DFT results

A neutral missing Ti atom (site 2 of 2) in ordered Zr0.25Ti0.75O2 [Cmmm] (supercell of 24 atoms) was studied in r²SCAN (remark: doubtful), where its maximum local spin moment equals 1.151 Bohr magnetons.
Within r2SCAN+D3(BJ)-ATM, the (10-10) surface of InN (15.3-Å-thick slab) is found to have an ionization potential (IP) of 5.22 eV.
Within GGA-PBE, the (11-20) surface of ordered In0.5Sc0.5N [P3m1] (7.1-Å-thick slab) is found to have a theoretical lowest direct bandgap of 1.514 eV.
A 2D sheet of ordered GeS0.5Se0.5 [P21/m] (layer number N = 1) was studied in rev-vdW-DF2, where its ionization potential (IP) equals 4.80 eV. As measured, GeS0.5Se0.5 (alloy, Pnma) has an ionisation energy of 5.6 eV (XPS).